Calculated properties

compound & space group & case & method & remark & computed electronic band gap [eV] & observed \\
\hline
SrCaPBr & R3m & - & HSE06 & - & 2.3 & - \\
Nb2TaMo & Fm-3m & - & MS0 & - & 0.0 & - \\
TeSe2 & C2 & -2.25% biaxial strain in the (010) plane, other dimensions held & HSE06+D3(BJ) & - & 1.1 & - \\
YHAt2 & P63/mmc & - & LDA & - & 2.4 & - \\
BrF5 & Cmc21 & - & B3PW91 & - & 5.6 & - \\
ScCu2Al & Fm-3m & - & r2SCAN & - & 0.0 & - \\
half-Heusler lithium zinc arsenide & - & - & DD-RSH-CAM & - & 1.6 & band gap = 1.51 eV (300 K, optical absorption edge) \\
BaLa3Pd & Pm-3m & on the lattice of BaSr3Pd & AM05 & - & 0.0 & - \\
Ba2OsBiO6 & R-3 & -1.5% uniaxial strain along [1-100] & LDA & not the ground state; doubtful: the cells may differ in a second way, such as a distortion that only some of them made, so their differences needn't come from the stated change & 0.0 & - \\
Cd2Sc3InO8 & R-3m & -3.6% biaxial strain in the (0001) plane, other dimensions held & r²SCAN+D3(BJ) & - & 3.3 & - \\
AgScGeS4 & I-4 & - & DD-r²SCANH & - & 3.2 & - \\
InSb3STe5 & Pm & on the lattice of BiSb3STe5 & HSE06+D3(BJ) & - & 0.2 & - \\
Ba2SrO3 & Immm & - & DD-r²SCANH & - & 4.6 & - \\
Ge3Si5 & R3m & on the lattice of Sn3Si5 & PBEsol & - & 0.2 & - \\
PbCdSnS3 & P3m1 & - & vdW-DF-cx & - & 0.4 & - \\
HfNi2Cu & I-4m2 & - & LDA & - & 0.0 & - \\
HfSnSSe3 & P3m1 & - & CAM-B3LYP & - & 3.5 & - \\
Na2YKI5Br & P1 & - & TM & - & 3.6 & - \\
Cs2POF5 & I4mm & - & evGW0@r²SCAN & - & 8.3 & - \\
Zr2TaIn & P4/mmm & - & HSE06 & - & 0.0 & - \\
ilmenite-type ZnTiO3 & R-3 & +2.4% biaxial strain in the (0001) plane & HISS & - & 5.4 & unstrained ZnTiO3 (R-3): band gap = 3.1 eV \\
NbSn2PtSe8 & P2/m & on the lattice of NbSn2PtS8 & HSE12s & - & 0.0 & - \\
Cs3ClBr2 & P-3m1 & - & LDA & - & 4.0 & - \\
Ag2SiTe3 & C2/c & - & HSE06 & - & 0.6 & - \\